Calculated properties

compound & space group & case & experimental value & functional & remark & result \\
\hline
MgGaAlSeSTe2 & P1 & +0.5% biaxial strain in the (010) plane & - & DFT-r2SCAN & - & total (electronic + ionic) dielectric constant 8.9 \\
PbFeF$_6$ & #148 & lattice fixed to that of FeSnF$_6$ & - & LDA+U & - & net spin moment 0.53 Bohr magnetons per atom \\
Cu4ZrS4 & I-42m & +1.6% biaxial strain in the (110) plane, other dimensions held & - & DFT-r2SCAN & - & E$_{strained}$ − E$_{unstrained}$ 5.154 meV atom⁻¹; ⟨σ$_∥$⟩ (tension positive) 2.689 GPa \\
BiCoTe & #31 & - & - & DFT-PBEsol & without LO-TO splitting & top zone-centre optical mode 241 1/cm \\
lanthanum vanadate & #88 & P = 1.5 GPa & LaVO4 (P21/c) at ambient pressure: volume = 13.91 Å³/atom (diffraction) & DFT-r2SCAN & - & atomic volume 13.3 A^3/atom \\
ZrSc3Fe2Pd2 & I4mm & - & - & PET-OMat-S (machine-learned potential) & - & formation energy per atom -0.52 eV/atom \\
TiHfZnMgN$_4$ & #10 & - & - & DFT-PBEsol & doubtful & relative permittivity ε$_r$ (electronic contribution, averaged over directions) 10.92; mean long-wavelength refractive index 3.304 \\
Rh2PtCu2Al3 & Cmm2 & - & - & DFT-PBEsol & - & ρ(300 K) 17.3 μΩ cm \\
Ag$_3$H$_2$F & #71 & P = 1.5 GPa & - & DFT-PBEsol & without LO-TO splitting & top zone-centre optical mode 854 1/cm \\
Cu$_4$ScIn & #216 & - & - & HISS & - & theoretical band gap 0.00 eV \\
Sn$_4$NiCo & #123 & - & - & DFT-r2SCAN & - & ρ(300 K) 9.5 μΩ cm \\
RbBiO2 & C2/c & - & - & DFT-PBEsol & - & highest Gamma-point phonon wavenumber of the calculated cell 531.8 1/cm \\
Cd$_5$SSe$_3$Te & #160 & - & - & PBE0+SOC & - & theoretical min. direct gap 1.121 eV \\
Rb$_2$CsAt$_3$ & #164 & (0001) biaxial strain, ε = -0.5% & - & DFT-PBEsol & - & atomic volume 54.2 A^3/atom \\
Pb$_2$Te$_5$ & #12 & - & - & DFT-HSE06 & doubtful: it includes the strain energy of another functional's geometry & formation energy per atom -0.14 eV/atom \\
Au$_2$CaP & #8 & - & - & HISS & - & theoretical band gap 0.00 eV \\